compound  symmetry  system  functional  result  measured
mercuric chloride (HgCl2)  Cmce, no. 64  -  rev-vdW-DF2  volume 28.5 Å³/atom  HgCl2 (Pnma): volume = 27.37 Å³/atom (diffraction)
TiGeO4 (100) surface  I41md, no. 109  -  r2SCAN meta-GGA  surface energy γ 0.73 J m-2  -
Al2GeSe (110) surface  I-42d, no. 122  -  r2SCAN meta-GGA  surface energy γ 0.73 J m-2  -
Sr3LaSi8  P-4m2, no. 115  -  r2SCAN meta-GGA  shear elastic modulus 45 GPa; Young's modulus E 110 GPa  -
WSi (10-11) surface  P-6m2, no. 187  -  r2SCAN meta-GGA  surface energy γ 2.59 J m-2  -
InWO4  C2/c, no. 15  spin polarization neglected  r2SCAN meta-GGA  mass per unit volume 7.82 g/cm^3; cohesive energy 5.67 eV/atom  -
Au  Fm-3m  -  a learned potential, harmonic, on a structure that the potential relaxed and DFT didn't  minimum optical mode frequency at Γ from a machine-learning force field (MLFF, imaginary modes negative) 45 cm⁻¹; highest zone-centre mode wavenumber from an ML force field neglecting LO/TO splitting 150 cm⁻¹; lowest phonon frequency at cell-doubling wavevectors from a machine-learning potential (negative if imaginary) 28 cm⁻¹; frequency of the most unstable phonon mode with a machine-learned interatomic potential (negative, or 0 if all modes are stable) 0 cm⁻¹; upper limit of the phonon spectrum predicted by an ML potential 163 cm⁻¹; average phonon frequency from a machine-learning interatomic potential 97 cm⁻¹  -
calcium polonide (CaPo)  Fm-3m, no. 225  -  DFT (PBEsol)  calculated minimum direct energy gap 1.76 eV  -
Na2AgAl4Si2  I4/mmm, no. 139  -  r2SCAN meta-GGA  bulk modulus K 53 GPa  -
Ag4Mn3O8  P41212, no. 92  -  r2SCAN+U  total magnetic moment per atom 0.60 μ_B/atom  -
Y3ScO6 (21-34) surface  R-3, no. 148  -  r2SCAN meta-GGA  IP 4.80 eV  -
Ge3AsTe3  R3m, no. 160  -  HSE06 with spin-orbit coupling  HSE06 band gap including spin-orbit coupling 0.28 eV; VBM spin splitting (HSE06) 167 meV; CBM spin splitting (HSE06) 125 meV; HSE06 VBM valley splitting 167 meV; offset of the smallest direct gap above the band gap from the HSE06 hybrid functional with spin-orbit interaction 0.01 eV  -
NaOCN  R3m  -  rev-vdW-DF2  formation energy -1.01 eV/atom  formation enthalpy = -405 kJ/mol (298.15 K, critically evaluated thermochemical data)
Fe8Sn  R-3  -  phonons alone in PBEsol, with the spins held in order, at 300 K  resistivity due to electron-phonon scattering at 300 K 15.23 μΩ-cm; phonon-limited electron MFP at 300 K 12.4 nm  -
OsTeSe  P213, no. 198  -  r2SCAN+rVV10  shear elastic modulus 106 GPa; Young's modulus E 260 GPa  -
Gd3O3N  R3m, no. 160  -  r2SCAN meta-GGA  volume 14.7 Å³/atom  -
CaMg5Ta2O2N6  Pc  -  DFT (PBEsol)  e33,max 5.77 C/m²; maximum longitudinal piezoelectric coefficient d33 60.7 pC/N; piezoelectric voltage coefficient g33 along the direction of its maximum 117.4 mV m/N; max. piezoelectric shear coefficient d_shear 115.7 pC/N; hydrostatic piezoelectric coefficient dh 12.6 pC/N; maximum electromechanical coupling coefficient k_t² 34.2 %  -
Ti3AlN  Pm-3m  -  r2SCAN meta-GGA  formation energy -1.03 eV/atom  -
Ni2GaO4 (100) surface  Fd-3m, no. 227  -  r2SCAN meta-GGA  surface energy γ 1.29 J m-2  -
Bi2CuFeO6  R3  -  r2SCAN+U  volume 12.1 Å³/atom  -
Lu2CrSbO7  C2/c, no. 15  temperature: 300  Boltzmann equation in r2SCAN+U  mean fractional phonon linewidth ⟨Γ/ω⟩ at T = 300 K from r²SCAN+U 3.3 %  -
RbTiO(NO3)3  P21, no. 4  -  at 0 K, r2SCAN+rVV10  maximum clamped Pockels coefficient r^S 38.20 pm/V; maximum n³r (clamped) 172.9 pm/V; clamped n³r/ε in the optimal direction (ε parallel to the applied field) 22.72 pm/V  -
BaRe3N6  P-62m, no. 189  -  r2SCAN meta-GGA  formation energy -0.45 eV/atom  -
Zr5Pt2Au3In3Sn2  Imm2  (010) surface  r2SCAN meta-GGA  surface energy γ 1.81 J m-2  -